Simulation summary

orthorhombic copper(II) selenide, +0.8% biaxial strain in the (001) plane | PET-OMAD-S (machine-learned potential) | atomic volume: 19 Å^3/atom; vs experiment: unstrained CuSe (P63/mmc): volume 19.31 Å³/atom (diffraction)
SnHf3O8 (space group P3m1), -2% biaxial strain in the (10-10) plane | HSE06@PBE | theoretical direct gap Eg,dir: 5.556 eV
Au2Cu2In3Sn (space group Pmm2), +0.5% biaxial strain in the (001) plane | DFT-PBE | atomic volume: 20 Å^3/atom
HfN (space group P-6m2), at 5 GPa | DFT-PBE (remark: doubtful: it includes the strain energy of another functional's geometry) | enthalpy relative to the P63/mmc phase: 370.7 meV per atom
W2MoSi6 (space group C2/m) | DFT-PBEsol | E_form: -0.5 eV/atom
hexagonal sodium antimonide | WC | directional harmonic mean hole mass ⟨1/mh*⟩⁻¹: 0.194 m0
LuZnAlC2 (space group P-4m2) | optB88-vdW | electron band mass: 0.44 m0
InGaTe3 (space group P63/mmc) | DFT-PBEsol | atomic volume: 31 Å^3/atom
MgScTe2I (space group I-4m2) | DFT-PBE | theoretical E_gap: 0.9 eV
ZrNbN2 (space group P-6m2), +4.5% uniaxial strain along [11-20] | DFT-r2SCAN | lowest q = 0 optical phonon frequency ν_opt (minus sign if imaginary): 133.7 cm-1
TaN (tantalum nitride) (space group P6_3/mmc) | SCAN | density of states within about 0.2 eV of the Fermi energy: 0.235 states/eV per atom
Cs2PtC2 (space group P-3m1) | SCAN | atomic volume: 29 Å^3/atom; vs experiment: volume 28.71 Å³/atom (diffraction)
bct tin (space group I4/mmm), -3.6% uniaxial strain along [100], other dimensions held | GFN1-xTB (tight binding) | E(ε) − E(0): 10.32 meV per atom | σ_uniaxial (tensile > 0): -4.881 GPa
HfGeSiS6 (space group P2) | DFT-PBE (remark: doubtful) | directional harmonic mean hole mass ⟨1/mh*⟩⁻¹: 1.274 m0
BAs, sheet | DFT-HSE06 | theoretical E_gap: 1.2 eV
CdInGaTe4 (space group P222) | DFT-r2SCAN | electron band mass: 0.14 m0
rock-salt indium nitride (space group Fm-3m), on the lattice of ZrN | AM05 | bulk modulus B: 238 GPa; vs experiment: InN (rock-salt, Fm-3m): bulk modulus 163 GPa (high-pressure phase, zero-pressure value, energy-dispersive XRD)
tetragonal potassium hexafluoroantimonate (space group P4_2/mcm) | revTPSS | electron band mass: 0.98 m0
CoCu3 (space group R-3m) | MS2 | density of states within about 0.2 eV of the Fermi energy: 0.422 states/eV per atom | ⟨vF⟩: 6.118 10⁵ m/s | near-EF spin polarization: -29.52 % | highest spin magnetic moment among all atomic sites: 1.828 μB
CdZnS2 (space group P3m1), +1% biaxial strain in the (0001) plane | DFT-PBEsol | lattice strain Δd/d0 of the (0001) planes: -0.734 %
HfTa2W2C5 (space group Imm2), -1.2% uniaxial strain along [010] | DFT-r2SCAN | a-axis lattice constant: 3.156 angstrom | unit-cell edge length b: 4.405 angstrom | c-axis lattice parameter: 15.77 angstrom | theoretical density: 14.66 g/cm^3 | mean nearest-neighbour distance: 2.202 angstrom | shortest center-to-vertex distance in the W coordination polyhedron: 2.197 angstrom
LaAlTa2S8 (space group Cm) | DFT-PBE | theoretical density: 4.494 g/cm^3 | mean nearest-neighbour distance: 2.342 angstrom | a-axis lattice constant: 18.32 angstrom | unit-cell edge length b: 4.783 angstrom | c-axis lattice parameter: 6.670 angstrom | conventional unit cell angle β: 97.48 degrees
TaWMo2Se8 (space group Pmm2), +0.75% biaxial strain in the (010) plane | r2SCAN+D3(BJ) | density of states within about 0.4 eV of the Fermi energy: 0.224 states/eV per atom | E(ε) − E(0): 1.526 meV per atom | average in-plane stress (tensile positive): 1.639 GPa
MoSeTe (space group P-6m2), +1.5% shear strain between [11-20] and [0001] | rVV10 | E(ε) − E(0): 0.254 meV per atom | shear component of the stress tensor: 0.223 GPa